Simulation summary

AlPS4 (aluminum thiophosphate) (C2/m, No. 12), 2D form, thickness of 2 layers
functional: BLYP+D3
IP: 5.60 eV

UBi2O6 (P-3m1, No. 164)
functional: GGA-PBEsol
theoretical minimum direct band gap: 1.639 eV

MgSc4Ag5 (P4/mmm, No. 123)
functional: r2SCAN+D3(BJ)-ATM
V/N: 19.3 Å^3/atom

Ca2Mg10AlIn2Ga (C2)
functional: r²SCAN
remark: doubtful
DOS within ~0.4 eV of EF: 0.317 states/eV per atom

lonsdaleite germanium, substitutional Be dopant, 2.78% Be substitution
functional: r²SCAN
reflectance at 589 nm: 38.53 %
refractive index at 589 nm: 4.135
Im(ñ) at 589 nm: 0.732
refractive index at 193 nm: 0.983
Im(ñ) at 193 nm: 2.716

Ga5P3As2(100) (Imm2, No. 44), 7.8 Å slab
functional: HSE
theoretical Eg: 1.84 eV
measured: bulk GaAs0.4P0.6 (alloy, F-43m): band gap 2.1 eV (300 K)

In2Ga3P2Sb3 (Cm, No. 8), neutral P vacancy (next to 3 Ga and 1 In), 30-site supercell, all Δμ = 0 relative to the elemental phases
functional: HSE
remark: doubtful: it includes the strain energy of another functional's geometry
formation energy: 2.95 eV

In6NP3As2 (Cm, No. 8), Ga incorporated on the In sublattice (site 4 of 6), 8.33% Ga substitution
functional: HSE
theoretical E_gap (HOMO-LUMO): 0.160 eV

Eu2ZnIn3 (Cm)
functional: PET-OMat-S (machine-learned potential)
isotropic aggregate VS: 1.858 km/s
Debye temperature (elastic): 204.1 K

CsCu3S2 (P-3m1, No. 164), As incorporated on the S sublattice, site fraction 1/12
functional: GGA-PBEsol
substitution energy E_sub: 2.26 eV

MgNbCo2(110) (P4/mmm, No. 123), 8.6 Å slab
functional: LDA
remark: doubtful: it includes the strain energy of another functional's geometry
surface energy σ: 1.92 J/m²

LaNi6Cu6 (C2/m, No. 12), neutral Ni vacancy (10-fold site), 26-site supercell, all Δμ = 0 relative to the elemental phases
functional: SevenNet-l3i5 (machine-learned potential)
formation energy: 1.26 eV

MoMnCo2 (P4/mmm, No. 123)
functional: r²SCAN
remark: doubtful
DOS within ~0.4 eV of EF: 0.709 states/eV per atom
spin polarization near EF: 1.30 %
maximum spin magnetic moment on a single atom: 3.266 μB

cubic barium zirconate (Pm-3m, No. 221), Ir incorporated on the Zr sublattice, site fraction 1/8
functional: r²SCAN
total magnetic moment per cell: 1 μB
maximum spin magnetic moment on a single atom: 0.531 μB

W4AlSe8 (F-43m, No. 216)
functional: HSE
remark: doubtful: it includes the strain energy of another functional's geometry
enthalpy of formation: -0.54 eV per atom

Nb5WCN5 (Cm, No. 8), neutral N vacancy (site 4 of 5), 36-site supercell, all Δμ = 0 relative to the elemental phases
functional: GGA-PBEsol
formation energy: 2.88 eV